Computed values

Crystal, Symmetry, Case, experiment, Method, Remark, Result
elpasolite Cs2KGaF6, -, +1% uniaxial strain parallel to [001], -, r2SCAN, -, theoretical band gap E_g 7.3 eV
Pt5GaAs, P4/mmm, -, -, r2SCAN, -, reflectivity at 589 nm 64.81 %; refractive index at 589 nm 3.954; extinction coefficient at 589 nm 4.516; extinction coefficient at 193 nm 1.880
C9H5N, "P-1, #2", under 0.5 GPa, "C9H5N (P-1) at ambient pressure: volume 11.57 Å³/atom (173 K, diffraction)", r²SCAN+rVV10, -, mean atomic volume 10 Å3/atom
BaLa4Y4, I4/mmm, -, -, vdW-DF3-opt2, -, E_f 0.1 eV/atom
Hf4FeCuP2, "Pm, #6", -, -, r2SCAN, -, a 5.168 Å; lattice constant b 3.570 Å; c lattice constant 7.439 Å; density 11.46 g cm⁻³; ⟨d_NN⟩ 2.468 Å; conventional unit cell angle β 109.1 °
Ca2MgO3, "P-3m1, #164", -, -, PBEsol+D3(BJ), -, CBM effective mass 0.64 m_e
IrSiP, "Pmn2_1, #31", "+1.5% biaxial strain in (010), no Poisson relaxation", -, HSEsol, -, theoretical lowest direct band-gap energy E_dir 1.213 eV
β-CoB4O7, -, "collinear AFM, moments changing sign from one (001) plane to the next", -, MS-B86bl, doubtful: it includes the strain energy of another functional's geometry, relative energy (reference: run with ferromagnetic initial moments) -3.64 meV per Co atom
Pb4GaVO8, "Cmmm, #65", under 2 GPa, -, r2SCAN, -, hole conductivity effective mass (directional harmonic mean) 0.447 m_e
IrAl2, "Fm-3m, #225", -1% uniaxial strain parallel to [111], -, CHGNet 0.3.0 (machine-learned potential), -, strain energy per atom 0.085 meV per atom; stress along the uniaxial loading direction (positive for tension) -0.283 GPa
Sn3Pb3Se5Te, "P3m1, #156", -, -, MACE-MPA-0 (machine-learned potential), -, Voigt–Reuss–Hill shear modulus 19.58 GPa; Young's modulus E in the Hill approximation 50.76 GPa; single-crystal elastic constant C11 68.52 GPa; single-crystal elastic constant C12 25.39 GPa; single-crystal elastic constant C13 33.22 GPa; single-crystal elastic constant C33 53.82 GPa
TaFePd4, "Cmmm, #65", -, -, HSE06, -, theoretical band gap E_g 0.0 eV
MoBiF6, "R-3, #148", -, -, PBEsol, -, CBM effective mass 0.85 m_e
Ti2V2C3, "C2/m, #12", -, -, PET-MAD-S 1.6 (machine-learned potential), -, E_f -0.9 eV/atom
Pt3Rh2CuAl6, "Cmmm, #65", -, -, PBEsol, -, density of states within about 0.4 eV of the Fermi energy 0.309 states/eV per atom
C8H10N2O6, "P1, #1", under 1.5 GPa, -, evGW0@r²SCAN, -, theoretical lowest direct band-gap energy E_dir 6.409 eV
Al2V3Mo2, R-3m, -, -, MACE-MPA-0 (machine-learned potential), -, single-crystal elastic constant C44 34.80 GPa; Poisson's ratio (Voigt–Reuss–Hill average) 0.363; polycrystalline longitudinal sound velocity 6.284 km s⁻¹; v_t (polycrystal) 2.915 km s⁻¹; elastic Debye temperature θ_D 400.6 K
Co4PdSi5, "P4/m, #83", -, -, PBEsol, -, density of states within about 0.2 eV of the Fermi energy 0.595 states/eV per atom; spin polarization ratio near the Fermi energy -0.57 %; highest spin magnetic moment among all atomic sites 0.244 μB
Hf2MoPb, P4/mmm, -, -, PBEsol+DMFT, -, maximum long-time d-shell magnetic moment in the paramagnetic phase 0.000 μB; largest equal-time local magnetic moment of any d shell 1.658 μB; effective mass enhancement 1.026
Ti4PbC2Se, "P-6m2, #187", -, -, PET-MAD-S 1.6 (machine-learned potential), -, E_f -1.0 eV/atom
La2Ni4CuSi3, "P-4m2, #115", -, -, LDA, -, theoretical band gap E_g 0.0 eV
ZnN4H8Cl2, C2/m, -, -, HSE06, -, photon energy at which the absorption coefficient reaches 10 μm⁻¹ 6.800 eV; reflectivity at 589 nm 6.404 %; refractive index at 589 nm 1.678; extinction coefficient at 589 nm 0.000; refractive index at 193 nm 2.016; extinction coefficient at 193 nm 0.009
LiNaAl2Se4, Pmm2, -, -, PBEsol, -, mean atomic volume 25 Å3/atom
ZrIr7, Fm-3m, +2% uniaxial strain along [110], -, r2SCAN, -, theoretical band gap E_g 0.0 eV
LaYSbBi, "R3m, #160", -, -, MS0, -, E_f -1.2 eV/atom
hexagonal perovskite BaNiO3, -, (11-20) plane strained biaxially by +2%, -, HSE06, doubtful, hole conductivity effective mass (directional harmonic mean) 2.530 m_e
A15 V3Sn, Pm-3n, -, "formation enthalpy -66.9 kJ/mol (cubic, 298 K)", PBEsol, -, E_f -0.1 eV/atom
K2NbRuO6, "Fm-3m, #225", -, -, MACE-MPA-0 (machine-learned potential), -, polycrystalline longitudinal sound velocity 7.464 km s⁻¹; v_t (polycrystal) 4.144 km s⁻¹; elastic Debye temperature θ_D 587.6 K
ZnSe, "R3m, #160", -, "ZnSe (zincblende, F-43m): bulk modulus 62 GPa (ultrasonic)", PET-MAD-S 1.6+D3(BJ) (machine-learned potential), -, bulk modulus 63 GPa
LaAgIn2Al, I-4m2, -, -, PET-OMat-S (machine-learned potential), -, mean atomic volume 25 Å3/atom
Sr12Si3GeO4, "Pm, #6", +1.5% uniaxial strain parallel to [001], -, r2SCAN, -, CBM effective mass 0.21 m_e
Ba6AlSnSb, "P-6, #174", -, -, r2SCAN, -, mean atomic volume 44 Å3/atom